PBEsol predicts that the (10-10) surface of Mn3Sn (No. 194) (4.6-Å-thick slab) (remark: doubtful) has a net magnetic moment μ of 0.43 μ_B/atom.
WC gives a neutral Al vacancy (VAl) (4-fold site) in InAl2B3N6 (No. 8) (36 atoms per supercell) (remark: doubtful: the moment doesn't fit the electron count, so bands are partly filled on this k-mesh) a calculated maximum gap around the Fermi energy of 1.456 eV and a calculated highest occupied to lowest unoccupied eigenvalue gap of 0.000 eV.
PBEsol gives the (010) surface of Sc5BiTe4 (No. 71) (5.8-Å-thick slab) a surface energy of 0.33 J m⁻².
LDA predicts that As substituting for Sn (AsSn) (site 1 of 6) in ordered Sn0.6Ge0.4 (No. 5) (1-in-18 replacement) has a density of states N(E) averaged over approximately E_F ± 0.4 eV of 0.157 states/eV per atom.
LDA gives alpha-strontium metatantalate a calculated maximum gap around the Fermi energy of 3.204 eV and a calculated highest occupied to lowest unoccupied eigenvalue gap of 3.204 eV. As measured, it has a band gap of 4.4 eV (powder, diffuse-reflection absorption spectroscopy).
AM05 predicts that the (110) surface of SrLa2 (I4/mmm) (5.3 Å film) (remark: doubtful) has a density of states N(E) averaged over approximately E_F ± 0.2 eV of 1.836 states/eV per atom.
PBEsol gives the (110) surface of Ba2GeO2Te2 (No. 11) (9.3-Å-thick slab) an average distance from each atom to its closest neighbor of 2.234 Å, a distance between the top and bottom atomic planes of the slab of 8.095 Å and a shortest interatomic distance d_min of 1.795 Å.
DD-r2SCANH gives a neutral Sn vacancy in BaAlSnH (P3m1) (36-atom cell) (remark: doubtful) a net magnetic moment of the simulation cell (spin only) of 2 μB.
LDA+SOC predicts that Pb substituting for Si (PbSi) (site 2 of 2) in ordered TiPtGe0.25Si0.75 (No. 121) (1-in-6 replacement) has a substitution energy E_sub of 1.74 eV.
MEAM (force field) gives CrMnNi4 (No. 38) (remark: doubtful: the cell and its end members may not have kept one structure) a ΔE_mix vs. Amm2 CrNi5 and Amm2 CrMn5 of -48.36 meV atom⁻¹.
PET-MAD-S 1.6 (machine-learned potential) gives Ge2Si3C3 (No. 6) a volume per atom of 12.9 Å³ per atom.
SOGGA gives a neutral V-on-Ga antisite in VRu2Ga (Fm-3m) (32-atom cell) a density of states N(E) averaged over approximately E_F ± 0.4 eV of 0.449 states/eV per atom.
LDA predicts that ordered PtSe0.25S1.75 (No. 6) (remark: doubtful: it includes the strain energy of another functional's geometry) has a ΔE_mix vs. R-3m PtS2 and R-3m PtSe2 of 2.038 meV atom⁻¹.
WC gives Cu8LiZn5 (No. 12) a calculated band gap of 0.00 eV.
LDA gives the (0001) surface of Mg3YZn3 (P63/m) (11.4 Å film) a density of states N(E) averaged over approximately E_F ± 0.2 eV of 0.594 states/eV per atom.
r2SCAN+D3(BJ)-ATM gives the (110) surface of Hf3ZnO (No. 63) (6.4-Å-thick slab) a work function Φ of 3.57 eV.